Computed values

Q: What does HSE06 hybrid DFT give for orthorhombic germanium monosulfide (Pnma, #62)?
A: The formation energy is -0.23 eV/atom.
Experiment gives GeS (Pnma) a formation enthalpy of -69 kJ/mol (orthorhombic).

Q: What does vdW-DF-cx give for hexagonal ytterbium silver germanide YbAgGe (P-62m, #189)?
A: The volume is 20.0 Å³/atom.
Experiment gives YbAgGe (P-62m) a volume of 19.81 Å³/atom (diffraction).

Q: What does PBE0 give for monoclinic Na2In2GeS6 (Cc, #9) (r2SCAN+rVV10 optimized structure)?
A: The calculated least direct gap is 4.08 eV.
As measured, Na2In2GeS6 (Cc) has a band gap of 3.17 eV (powder, 298 K, UV-vis diffuse reflectance).

Task: estimate the DFT (PBEsol) result for monoclinic lithium metaborate.
Answer: volume 9.4 Å³/atom
Measurements on it find a volume of 9.26 Å³/atom (diffraction).

Q: What does r2SCAN+D3 give for orthorhombic titanium oxybromide (Pmmn, #59)?
A: The spin moment of Ti is 0.65 μB.

Q: What does vdW-DF-cx give for cubic zinc chromite (Fd-3m, #227) (remark: without LO-TO splitting)?
A: The highest zone-center phonon frequency is 666 cm-1.
As measured, it has a highest zone-centre phonon of 688 cm⁻¹ (cubic spinel, single crystal, 300 K, Raman scattering).

Task: estimate the rev-vdW-DF2 result for rock-salt strontium selenide (Fm-3m, #225).
Answer: volume 30.4 Å³/atom
Experiment gives it a volume of 30.23 Å³/atom (diffraction).

Q: What does B3LYP give for scheelite-type BaMoO4 (I41/a)?
A: The elastic constant C33 is 79.8 GPa, the elastic constant C44 is 26.5 GPa and the elastic constant C66 is 29.2 GPa.

Q: What does DFT (PBE) give for zircon-type ScPO4 (I41/amd)?
A: The calculated least direct gap is 4.74 eV.

Q: What does vdW-DF2 give for Li2BeF4 (R-3)?
A: The formation energy is -3.45 eV/atom.
Measurements on it find a formation enthalpy of -544.25 kcal/mol (298 K).

Task: estimate the PBE0 result for C15 ZrZn2 (Fd-3m).
Answer: net magnetic moment 0.32 μB/atom
When it is measured, the saturation moment per atom is 0.0567 μB (cubic Laves C15, extrapolated to zero temperature and zero field).

Q: What does r2SCAN+D4 give for pyrophanite (manganese titanate) (R-3, #148) (remark: the highest of several in any direction; with HSE06's ε∞)?
A: The LO phonon at Γ is 774 cm⁻¹.